DFT-r2SCAN gives monoclinic PdCu<sub>2</sub> [C2/m] a shortest bond length from Cu to its first coordination sphere of 2.552 Å and a maximum distance from Cu to its first-shell neighbors of 2.694 Å. DFT-HSE06 predicts that cubic ScCo<sub>2</sub>Sn [Fm-3m] ((001) biaxial strain, ε<sub>∥</sub> = +3%, ε<sub>⊥</sub> = 0) has a N(E) within ~0.2 eV of E<sub>F</sub> of 0.421 states/eV per atom, a spin polarization near the Fermi level of -53.61 % and a max. atomic spin moment m<sub>s</sub> of 1.877 μ_B. Measurements on unstrained ScCo2Sn (Fm-3m) find an ordered moment of 0.55 μB (for Co, magnetization at 5 K). DFT-PBEsol gives tetragonal NaAgMgSiTe<sub>4</sub> [I-4] (remark: doubtful) an electron effective mass of 0.68 m_0. SOGGA gives rhombohedral SnZrCl<sub>6</sub> [R-3] (uniaxial strain ∥ [0001]: +0.8%) a volume per atom of 27.1 A^3/atom. DFT-PBEsol predicts that cubic Ba<sub>2</sub>TiSnO<sub>6</sub> [Fm-3m] has an enthalpy of formation of -2.77 eV per atom. DFT-PBEsol gives orthorhombic BaMn<sub>2</sub>PbGe [Cmcm] (remark: not the ground state) a net magnetization of 1.31 μB per atom. PET-MAD-S 1.6 (machine-learned potential) gives rhombohedral perovskite lanthanum aluminate an isotropic average of the lattice thermal conductivity tensor at room temperature of 10.44 W/m-K, a κ<sub>L</sub> (⊥ c, 300 K) of 10.21 W/m-K, a κ<sub>ph</sub> ∥ c at room temperature of 10.91 W/m-K and a mean phonon thermal conductivity κ<sub>ph</sub> at room temperature, excluding phonon-isotope scattering of 10.45 W/m-K. In the lab, it shows a thermal conductivity of 9 W/(m K) (295 K) and a thermal conductivity of 32 W/(m K) (single crystal, substrate at superconducting YBCO bolometer operating temperature). DFT-r2SCAN gives D022-Mn<sub>3</sub>Ga [I4/mmm] a volume per atom of 13.3 A^3/atom.